{"compound": "OsIrSiP7", "space_group": "P1, #1", "method": "DFT-r2SCAN", "ε_elec from r2SCAN": 14.70}
{"compound": "DyPaO4", "space_group": "I4_1/amd, #141", "method": "DFT-r2SCAN", "G [GPa]": 90, "modulus of elasticity in tension [GPa]": 238}
{"compound": "CaMgZnP2", "space_group": "P2/m, #10", "system": "(201) face", "method": "DFT-r2SCAN", "surface formation energy [J m-2]": 0.61}
{"compound": "Nd3SiN3", "space_group": "P2_1/m, #11", "method": "DFT-r2SCAN", "theoretical density [g/cm³]": 7.05, "energy relative to the most stable decomposition products [meV per atom]": 96, "density of states at the Fermi level [per eV per atom]": 0.16}
{"compound": "CdSb2O6", "space_group": "Pnma, #62", "expt.": "CdSb2O6 (P-31m): band gap 3.48 eV (powder, diffuse reflectance)", "method": "r2SCAN+rVV10", "calculated band gap [eV]": 1.99}
{"compound": "Ta3Re2Au2", "space_group": "I4/mmm, #139", "method": "DFT-r2SCAN", "G [GPa]": 110, "modulus of elasticity in tension [GPa]": 289}
{"compound": "Ca9Si4O16(O2)", "space_group": "P2_1/c, #14", "method": "DFT-HSE06", "ΔH_f [eV/atom]": -3.03}
{"compound": "Ba5Bi2Te2", "space_group": "R-3m", "method": "DFT-HSE06", "calculated smallest direct band-gap energy E_g,dir [eV]": 1.70, "calculated fundamental gap including spin–orbit effects [eV]": 1.21}
{"compound": "Re2Au4Al2Si", "space_group": "I4/mmm, #139", "method": "DFT-r2SCAN", "theoretical density [g/cm³]": 14.93, "energy relative to the most stable decomposition products [meV per atom]": 124, "cohesive energy per atom [eV/atom]": 4.70, "density of states at the Fermi level [per eV per atom]": 0.45}
{"compound": "ScTi2N3", "space_group": "C2/m, #12", "system": "H_i", "method": "DFT-r2SCAN", "binding energy (BE) of one additional H atom [eV]": -2.06, "effective volume of one added hydrogen atom [Å^3]": 4.4, "net cell magnetic moment change ΔM for one added H atom [μ_B]": 0.00}
{"compound": "In2W2N3", "space_group": "P-6m2, #187", "method": "r2SCAN+rVV10", "bulk modulus [GPa]": 179}
{"compound": "Sr3Sn2O7", "space_group": "Cmcm, #63", "method": "DFT-HSE06", "calculated band gap [eV]": 4.09}
{"compound": "LiBeGa4As5", "space_group": "I-4, #82", "method": "HSEsol", "ΔH_f [eV/atom]": -0.45}
{"compound": "TiNi15Cu14H16", "space_group": "P4, #75", "system": "(001) face", "method": "RPBE", "energy of hydrogen adsorption with the revised Perdew–Burke–Ernzerhof (RPBE) functional [eV]": 0.21}
{"compound": "Ca7Ag24BeF48", "space_group": "Cm, #8", "method": "DFT-r2SCAN", "volume per atom [Å^3/atom]": 15.3}
{"compound": "NaBaH3", "space_group": "Pnma, #62", "method": "DFT-r2SCAN", "volume per atom [Å^3/atom]": 16.2}
{"compound": "YNiGa2", "space_group": "Cmcm, #63", "method": "DFT-r2SCAN", "ΔH_f [eV/atom]": -0.69}
{"compound": "Co2CuIn7", "space_group": "I4/mmm", "method": "r2SCAN+rVV10", "theoretical density [g/cm³]": 8.30, "energy relative to the most stable decomposition products [meV per atom]": 34, "cohesive energy per atom [eV/atom]": 3.26, "density of states at the Fermi level [per eV per atom]": 0.32}
{"compound": "Sc3Sn2N2", "space_group": "R-3m, #166", "method": "DFT-r2SCAN", "ΔH_f [eV/atom]": -1.32}
{"compound": "monoclinic barium bismuthate", "space_group": "C2/m, #12", "method": "DFT-HSE06", "calculated smallest direct band-gap energy E_g,dir [eV]": 1.77}
{"compound": "Zr2CN", "space_group": "I4_1/amd, #141", "method": "DFT-r2SCAN", "remark": "92% if the elements aren't told apart", "largest {hkl} Wulff area fraction [%]": 60}
{"compound": "ZnGe3O7", "space_group": "P-1, #2", "method": "DFT-r2SCAN", "magnetic moment [Bohr magnetons per atom]": 0.00}
{"compound": "YSb3Se6", "space_group": "P2_1/m, #11", "system": "(10-1) face", "method": "r2SCAN+rVV10", "surface formation energy [J m-2]": 0.26}
{"compound": "SbSe2", "space_group": "C2/m, #12", "method": "r2SCAN+rVV10", "ΔH_f [eV/atom]": -0.20}
{"compound": "Lu2Co3Ga", "space_group": "R-3m", "method": "DFT-r2SCAN", "theoretical density [g/cm³]": 10.56, "cohesive energy per atom [eV/atom]": 4.61, "density of states at the Fermi level [per eV per atom]": 0.646}
{"compound": "LuScAl2O6", "space_group": "Pmc21", "system": "(010) surface", "method": "DFT-r2SCAN", "surface formation energy [J m-2]": 1.84}
{"compound": "PdSbO4", "space_group": "P2_1/c, #14", "method": "DFT-r2SCAN", "ΔH_f [eV/atom]": -1.05}
{"compound": "TaIr4Ge", "space_group": "Cm, #8", "method": "DFT-r2SCAN", "bulk modulus [GPa]": 296}
{"compound": "Sr2AuO3", "space_group": "C2/m, #12", "method": "r2SCAN+rVV10", "magnetic moment [Bohr magnetons per atom]": 0.00}
{"compound": "Zr3Al2O", "space_group": "P4_132, #213", "method": "DFT-r2SCAN", "theoretical density [g/cm³]": 5.71, "energy relative to the most stable decomposition products [meV per atom]": 4, "cohesive energy per atom [eV/atom]": 5.84, "density of states at the Fermi level [per eV per atom]": 0.30}
{"compound": "ScV2O4", "space_group": "I41/amd", "method": "DFT-r2SCAN", "largest atomic magnetic moment [μ_B]": 1.80, "μ_0M [T]": 0.00, "abs((N_↑ − N_↓)/(N_↑ + N_↓)) at E_F [%]": 0.00, "lowest energy among non-FM spin configurations, referenced to FM [meV per magnetic atom]": -115}
{"compound": "PdZr2N3", "space_group": "P2_1/m, #11", "method": "DFT-r2SCAN", "calculated band gap [eV]": 0.00}